DFT results

r²SCAN run on MnAl2Si (space group No. 14), no spin finished: mass density = 3.84 g/cm3, cohesion energy = 3.93 eV/atom
r²SCAN run on Ti3Sn (221) (space group No. 223) finished: workfunction = 3.7 eV
r2SCAN+rVV10 run on olivine-type Mg2GeS4 finished: mass density = 2.92 g/cm3, signed distance to the hull of all other phases (positive above) = -39 meV atom⁻¹, cohesion energy = 4.03 eV/atom
r²SCAN run on HfTi5N5 (space group No. 8) finished: magnetization M = 0.0 Bohr magnetons per atom
r²SCAN run on Tl2GeO3 (space group No. 36) finished: high-frequency dielectric constant ε∞ (r2SCAN) = 4.87
Boltzmann equation in the hybrid HSE06 run on BaSrNiWO6 (space group No. 216), temperature: 300 finished: average phonon linewidth-to-frequency ratio at 300 K from the Boltzmann transport equation with HSE06 = 3.83 %, wave-like tunneling fraction of κL at 300 K from the Boltzmann transport equation with HSE06 = 17.94 %
r2SCAN+D4 with independent particles and HSE06's gap run on Sb3AsTe6 (space group No. 8) finished: spread in the absorption edge across light polarizations = 0.05 eV, maximum theoretical power conversion efficiency (PCE) of a solar absorber layer 500 nm thick = 17.3 %, ε∞ (IPA) = 38.45, optical absorption coefficient α at 589 nm = 111.26 per μm
r2SCAN+rVV10 run on BiSn3Te4 (01-15) (space group No. 166) finished: surface energy γ = 0.3 J/m^2
r2SCAN, from the optical spectrum run on MAB phase manganese aluminium boride finished: conduction-electron plasma energy = 3.83 eV
r2SCAN+D4 run on AcSiSe3 (space group No. 14) finished: mass density = 5.95 g/cm3, signed distance to the hull of all other phases (positive above) = -86 meV atom⁻¹
Boltzmann equation in r2SCAN+rVV10 run on Zn2TeSe (space group R3m) finished: Wigner coherence term as a fraction of the total lattice thermal conductivity at 300 K (r2SCAN, Boltzmann transport) = 1.00 %, ratio of maximum to minimum directional lattice thermal conductivity at 300 K from the Boltzmann transport equation with the r2SCAN functional = 1.07, smallest eigenvalue of the κL tensor at 300 K (r2SCAN-BTE) = 11.51 W/(m·K), r2SCAN Boltzmann-equation mean phonon linewidth relative to frequency at 300 K = 1.10 %, isotropically averaged lattice contribution to the thermal conductivity at 300 K (vdW-corrected r2SCAN) = 12.0 W/(m·K)
r²SCAN run on Ca2In2S5 (space group No. 164) finished: high-frequency dielectric constant ε∞ (r2SCAN) = 4.95
r2SCAN+rVV10 run on orthorhombic palladium disulfide (space group No. 61) finished: mean atomic volume = 19 Å³/atom [measured: volume = 18.99 Å³/atom (diffraction)]
r²SCAN run on strontium yttrium tantalate (space group No. 225) finished: mean atomic volume = 15 Å³/atom [measured: Sr2YTaO6 (P21/c): volume = 14.04 Å³/atom (293 K, diffraction)]
PBE0 run on dicalcium germanate (space group No. 62) finished: calculated band-gap energy = 6.2 eV
r²SCAN run on TlMn2Se4 (space group No. 10) finished: mass density = 5.78 g/cm3, signed distance to the hull of all other phases (positive above) = 15 meV atom⁻¹, cohesion energy = 3.33 eV/atom, N(EF) = 0.42 per eV per atom
r²SCAN run on scheelite SrWO4 (space group I41/a) finished: magnetization M = 0.0 Bohr magnetons per atom
r²SCAN run on Na3OBr (space group Pm-3m) finished: magnetization M = 0.0 Bohr magnetons per atom
r²SCAN run on Ti3SiO8 (space group P-43m) finished: lattice thermal conductivity along the most conductive direction at 300 K (BTE, r2SCAN) = 3.75 W/(m·K)
r2SCAN+U run on Cu2Ge3O8 (space group C2/m) finished: mean atomic volume = 10 Å³/atom
r²SCAN run on Ti2Sn3O10 (space group No. 65) finished: magnetization M = 0.0 Bohr magnetons per atom
r²SCAN run on Sc6SeS5 (space group No. 12) finished: shear modulus μ = 57 GPa, Young modulus = 143 GPa
Boltzmann equation in r2SCAN run on Ca3ZnS4 (space group No. 215) finished: Wigner coherence term as a fraction of the total lattice thermal conductivity at 300 K (r2SCAN, Boltzmann transport) = 4.78 %, ratio of maximum to minimum directional lattice thermal conductivity at 300 K from the Boltzmann transport equation with the r2SCAN functional = 1.00, smallest eigenvalue of the κL tensor at 300 K (r2SCAN-BTE) = 5.53 W/(m·K), r2SCAN Boltzmann-equation mean phonon linewidth relative to frequency at 300 K = 1.58 %, isotropic average of the lattice thermal conductivity at 300 K at the r2SCAN level = 5.5 W/(m·K)
r2SCAN+DMFT at 600 K with a fixed double counting run on Fe7Ir (space group No. 229) finished: change in resistivity ρ on lowering the assumed scattering rate from Γ to Γ/10 = 11 %, DMFT-calculated S²/ρ in the PM phase at 600 K = 0.2 μW/(cm K²), electronic contribution to the thermal conductivity of the paramagnetic phase at 600 K (DMFT) = 20.2 W/(m·K)
r2SCAN+U+rVV10 run on La3FeO6 (space group No. 36) finished: shear modulus μ = 47 GPa, Young modulus = 126 GPa
r²SCAN run on Sr2Ag3 (space group No. 63) finished: calculated band-gap energy = 0.0 eV
r²SCAN run on CaPd2Al (space group No. 194) finished: mean atomic volume = 19 Å³/atom
DD-r2SCANH with spin-orbit coupling run on Ga2GeS (space group I-42d) finished: bandgap difference (lowest direct − fundamental, DD-r2SCANH) = 0.00 eV
r2SCAN+rVV10 run on CaSn4Te5 (space group No. 166) finished: enthalpy of formation = -0.6 eV/atom
the Boltzmann equation for a metal (on r2SCAN's electron-phonon coupling, with PBEsol's spin-orbit correction) run on BiIn4Te3 (space group No. 139) finished: r2SCAN electron mean free path at 300 K, including any spin-orbit correction = 6.7 nm, r2SCAN electron-phonon resistivity at 300 K, SOC-corrected where applicable = 24.62 μΩ-cm, electrical resistivity of a square nanowire 8 nm wide at 300 K (r2SCAN, with any SOC correction) = 34.3 μΩ-cm, Drude relaxation time at 300 K (r2SCAN, with any spin-orbit correction) = 6.3 fs, resistivity anisotropy ρ_max/ρ_min = 1.21, phonon-limited electrical resistivity at 300 K in the lowest-resistivity direction = 23.21 μΩ-cm
r²SCAN run on YGa3 (10-12) (space group No. 194) finished: workfunction = 3.7 eV
r²SCAN run on gamma-germanium(IV) nitride (space group No. 227) finished: lattice thermal conductivity along the most conductive direction at 300 K (BTE, r2SCAN) = 51.81 W/(m·K)